Calculated properties

Task: estimate the HSE06 hybrid DFT result for Hf2NiSi2 (Immm).
Answer: density of states within about 0.2 eV of the Fermi level 0.421 states/eV per atom, shear modulus (Hill average) 114.9 GPa, Young's modulus (Hill average) 282.3 GPa, Poisson's ratio (Hill average) 0.228, longitudinal speed of sound in a polycrystal 5.681 km/s and transverse speed of sound in a polycrystal 3.370 km/s

Q: What does r2SCAN meta-GGA give for rutile-type osmium(IV) oxide (+5.4% shear strain between [110] and [001])?
A: The resistivity at 300 K is 21.9 μΩ cm.
In experiments on unstrained OsO2 (P42/mnm), the resistivity is 30.7 μΩ cm (295 K).

Q: What does r2SCAN meta-GGA give for Hf2TaC3 (I4/mmm)?
A: The volume is 12.0 Å³ per atom.

Task: estimate the SevenNet-0 (machine-learned potential) result for Sc3VRu4 (P4/mmm).
Answer: formation energy -0.55 eV per atom

Task: estimate the r2SCAN meta-GGA result for Ba4TeSe3 (R-3m).
Answer: density 4.935 g/cm³, mean distance to the nearest neighbour 3.358 Å, lattice constant a 4.769 Å, lattice constant c 46.84 Å and mean distance from the Ba site to its 6 nearest neighbours 3.376 Å

Q: What does r2SCAN meta-GGA give for In3GaAlP5 (Cm) (at 4 GPa)?
A: The static dielectric constant is 11.2.

Task: estimate the DFT (PBEsol) result for TaRuRhAl (I-4m2).
Answer: density of states within about 0.2 eV of the Fermi level 0.329 states/eV per atom, mean Fermi velocity 5.664 10⁵ m/s, shear modulus (Hill average) 101.8 GPa, Young's modulus (Hill average) 268.4 GPa, elastic constant C11 348.5 GPa and elastic constant C12 189.6 GPa

Q: What does r2SCAN+D3(BJ)-ATM give for La2AlSbTe6 (Cm)?
A: The formation energy is -0.96 eV per atom.

Task: estimate the r2SCAN meta-GGA result for V3IrPt2 (C2/m).
Answer: lowest optical phonon at the zone centre (negative if imaginary) 86.00 cm⁻¹

Task: estimate the vdW-DF-cx result for Ca2Au2PSb (P3m1) (at 1 GPa).
Answer: density of states within about 0.2 eV of the Fermi level 0.169 states/eV per atom

Task: estimate the r2SCAN meta-GGA result for W3MoSe2Te6 (P3m1).
Answer: calculated smallest direct gap 0.355 eV

Q: What does HLE17 give for BaPb2S3 (P-3m1)?
A: The mean electron effective mass is 0.35 electron masses.